rock-salt PbTe: theory against experiment

Transverse speed of sound: calculated: PBE 1.752 km/s; BEEF-vdW 1.72 km/s; optB88-vdW 1.763 km/s; revPBE 1.72 km/s; PBEsol 1.812 km/s; r2SCAN 1.817 km/s; rVV10 1.76 km/s; MS2 1.815 km/s; rev-vdW-DF2 1.776 km/s; LDA 1.861 km/s; r2SCAN+rVV10 1.84 km/s; GFN1-xTB (tight binding) 2.32 km/s; SevenNet-l3i5 (machine-learned potential) 1.651 km/s; PET-MAD-S 1.6 (machine-learned potential) 1.589 km/s | lab: 1600 m/s, or 1.6 km/s (NaCl type)
Mean speed of sound: calculated: r2SCAN+rVV10 2.04 km/s | lab: 1.87 km/s (polycrystal, pulse-echo ultrasound); 1.924 km/s (ultrasonic pulse echo)
Electronic dielectric constant: calculated: revPBE 24.6; PBE+D3 28.3; r2SCAN+D3 23.4; r2SCAN, on the r2SCAN+rVV10 structure 23.5; HSE06 22.1; r2SCAN+rVV10 shifted to the HSE06 gap 22.1; BLYP 23.9; PBE 26.5; PBEsol 30.36; LDA 32.9; HSE06+D3 24.1; HSE06, on the structure from r2SCAN+rVV10 21.96; RPBE 23.9; r2SCAN 23.45 | lab: 33 (300 K); 32.8 (low temperature); 34.2 (5.6e+16 carriers per cm³, 300 K, p-type)
Electron mass: calculated: HSE06 with spin-orbit coupling where it matters, over all directions 0.05 m_e; PBE 0.135 m_e; PBEsol 0.121 m_e; r2SCAN+rVV10 0.19 m_e; HSE06 + SOC 0.049 m_e | lab: 0.21 m_e (halite, density-of-states)
LO phonon: calculated: r2SCAN+D3 118 cm⁻¹; HSE06 117 cm⁻¹; PBEsol 112 cm⁻¹; r2SCAN 115 cm⁻¹; BLYP 98.8 cm⁻¹; r2SCAN+rVV10 118 cm⁻¹; RPBE 105 cm⁻¹; LDA 114 cm⁻¹; revPBE+D3 118 cm⁻¹; PBE+D3 115 cm⁻¹; HSE06+D3 125 cm⁻¹; PBE 107 cm⁻¹; HSEsol 119 cm⁻¹; r2SCAN+D4 117 cm⁻¹ | lab: 114 cm⁻¹ (unscreened LO frequency); 110 cm⁻¹; 14 meV, or 113 cm⁻¹ (rock salt, 298 K); 112 cm⁻¹
Static dielectric constant: calculated: r2SCAN+rVV10 275; PBEsol 192.9; PBE+D3 171; r2SCAN+D4 432; PBE 521; r2SCAN 252.4; HSE06+D3 180; HSEsol 438; r2SCAN+D3 320; r2SCAN and r2SCAN+rVV10 275; LDA 193; revPBE+D3 147 | lab: 428 (298 K); 412 (300 K, bulk); 400 (300 K, paraelectric; small-field value at 77 K about twice as large); 414 (rock salt)